Fe1 Ru1 Sc1 Zr1 (No. 216), (001) biaxial strain, ε = -0.75% by r2SCAN => frequency of the lowest Γ-point optical mode (negative values denote imaginary frequencies) 190.5 cm^-1
Ti2Al (P63/mmc) by LDA => E_form -0.32 eV atom⁻¹
F6 Nb1 V1 (No. 139) by PBEsol => bulk elastic modulus 98 GPa
La4 O12 Ti3 (No. 148), (0001) biaxial strain, ε = +1.5% by r2SCAN => frequency of the lowest Γ-point optical mode (negative values denote imaginary frequencies) 80.72 cm^-1, average high-frequency dielectric constant 5.492, n_∞ (orientational average) 2.344, extraordinary minus ordinary refractive index -0.171
KNaMg2P2 (P4mm) by mBEEF => mean atomic volume 23.1 Å³/atom
pyrite-type SiO2 (Pa-3), at 1.5 GPa by PET-OMAD-S (machine-learned potential) (remark: without LO-TO splitting) => maximum zone-center phonon frequency (no LO-TO splitting) 810 cm^-1; vs observed: SiO2 (P42/mnm) at ambient pressure: highest zone-centre phonon = 966.2 cm⁻¹ (Raman)
Mg1 Zr3 (No. 47), lattice fixed to that of Zr3Zn by PET-OMat-S (machine-learned potential) => frequency of the lowest Γ-point optical mode (negative values denote imaginary frequencies) 113.1 cm^-1
VRu2Si (Fm-3m), at 10 GPa by HSE06 (remark: not the ground state; without LO-TO splitting) => maximum zone-center phonon frequency (no LO-TO splitting) 320 cm^-1